First-principles data

compound & space group & case & method & remark & result & lab value \\
\hline
orthorhombic ZrTiGe2O8 & Immm & - & LDA & - & mean atomic volume 10 Å³/atom & - \\
cubic VRuIrGa & F-43m & P = 4.5 GPa & r²SCAN & - & DOS within ~0.2 eV of E_F 0.660 states/eV per atom; average Fermi velocity 1.829 10⁵ m/s; degree of spin polarisation around E_F 97.20 %; largest local magnetic moment (spin contribution) 1.065 μB & - \\
wurtzite magnesium telluride & - & - & GGA-PBEsol & doubtful: two programs disagree under PBEsol & α_c at 300 K 0.697 ppm/°C & - \\
rhombohedral Mg2Co3Ga & R-3m & biaxially strained by +1% in the (0001) plane & SevenNet-l3i5 (machine-learned potential) & - & mean atomic volume 14 Å³/atom & - \\
Ti3S3Se2Te & R3 & at 0.5 GPa & HSE06+D3(BJ) & - & calculated energy band gap 0.0 eV & - \\
cubic La4O & Pm-3m & biaxially strained by -2.4% in the (110) plane & r²SCAN & without LO-TO splitting & highest Γ-point phonon frequency 289 cm-1 & - \\
tetragonal SnSi3 & P-4m2 & - & PET-MAD-S 1.6 (machine-learned potential) & - & average lattice thermal conductivity at 300 K 59.34 W/(m K); κ_L (⊥ c, 300 K) 64.59 W/(m K); c-axis lattice thermal conductivity at 300 K 48.85 W/(m K); isotopically pure lattice thermal conductivity κ_pure at 300 K, averaged over x, y and z 65.88 W/(m K) & - \\
rhombohedral KIrSe2 & R3m & - & GGA-PBEsol & - & formation energy per atom -0.6 eV per atom & - \\
monoclinic Sn2SiN4 & P2_1/m & - & MVS & - & electron effective mass m* 0.26 m_0 & - \\
monoclinic TiTe2Se & P2_1/m & - & rVV10 & - & formation energy per atom -0.6 eV per atom & - \\
tetragonal NiPt5Fe2 & I4/mmm & - & GGA-PBEsol & - & min. optical phonon freq. at Γ (imag. as negative) 60.93 cm-1 & - \\
trigonal Cu2CrO2 & P-3m1 & - & GGA-PBEsol & not the ground state & min. optical phonon freq. at Γ (imag. as negative) 76.43 cm-1 & - \\
inverse perovskite La3SnN & - & - & BLYP & - & DOS within ~0.4 eV of E_F 0.769 states/eV per atom & - \\
WMoCrC3 & P-6 & - & HSE06 & without LO-TO splitting & highest Γ-point phonon frequency 704 cm-1 & - \\
tetragonal TaNbW3 & I4mm & - & GGA-PBEsol & - & compression modulus 270 GPa & - \\
trigonal Al3BN3P & P3m1 & - & PET-OMat-S (machine-learned potential) & - & mean atomic volume 11 Å³/atom & - \\
tetragonal Co2Ni3Ag & P4/mmm & biaxially strained by +1.5% in the (001) plane & GGA-PBEsol & - & DOS within ~0.2 eV of E_F 1.096 states/eV per atom; degree of spin polarisation around E_F -72.63 %; largest local magnetic moment (spin contribution) 1.766 μB; elastic strain energy 3.512 meV atom⁻¹; average of the two in-plane principal stresses (tension taken as positive) 3.049 GPa & - \\
tetragonal InGa2P3 & I-4m2 & biaxially strained by -1.5% in the (001) plane & HSEsol & - & calculated E_g^dir 2.065 eV & - \\
cubic Au3Cu & Pm-3m & under uniaxial strain of -4.5% in the [111] direction & WC & - & uniaxial stress σ (positive in tension) -6.104 GPa & - \\
ScPt2In & P63/mmc & - & r²SCAN & - & mean atomic volume 19 Å³/atom & - \\
cubic Ba2ZrSnO6 & Fm-3m & - & HSE06 & - & calculated E_g^dir 5.987 eV & BaZr0.5Sn0.5O3 (alloy, Pm-3m): band gap = 4.2 eV (UV-vis diffuse reflectance at room temperature) \\
rhombohedral YSnN2 & R-3m & - & r²SCAN & - & min. optical phonon freq. at Γ (imag. as negative) 31.34 cm-1 & - \\
α-tungsten & - & under uniaxial strain of +0.5% in the [111] direction & r²SCAN & - & room-temperature resistivity 5 micro-ohm cm & unstrained W (bcc, Im-3m): resistivity = 5.49 μΩ cm (293 K) \\
rhombohedral BaAs2O4 & R-3m & - & LDA & doubtful: it includes the strain energy of another functional's geometry & formation energy per atom -1.7 eV per atom & - \\
trigonal CsYHgBr6 & P312 & P = 1 GPa & r²SCAN & - & mean atomic volume 38 Å³/atom & - \\
trigonal InAl2NAs2 & P3m1 & (0001)-plane biaxial strain: +3%, cell clamped out of plane & PBEsol+D3(BJ) & - & elastic strain energy 21.16 meV atom⁻¹; average of the two in-plane principal stresses (tension taken as positive) 5.424 GPa & - \\
monoclinic VCdBr4 & C2/m & - & LDA & - & electron effective mass m* 0.29 m_0 & - \\
hafnium indium carbide MAX phase & - & - & SOGGA & - & mean atomic volume 17 Å³/atom & - \\
orthorhombic B4P3Sb & Amm2 & under uniaxial strain of +0.75% in the [001] direction & HSE06 & - & calculated E_g^dir 1.259 eV & - \\
monoclinic Rh3Pt6Zn2Cd & C2/m & - & r²SCAN & - & mass density 16.14 g/cc; average nearest-neighbor distance 2.713 Å; a-axis lattice constant 7.836 Å; b lattice parameter 7.702 Å; c-axis length 6.199 Å; conventional-cell β 108.7 deg & - \\
monoclinic AgNCO & P2_1/m & biaxially strained by +1% in the (001) plane & HISS & - & calculated E_g^dir 5.319 eV & - \\
Mg2Pb4TeSSe4 & C2/m & - & r²SCAN & - & electron effective mass m* 0.22 m_0 & - \\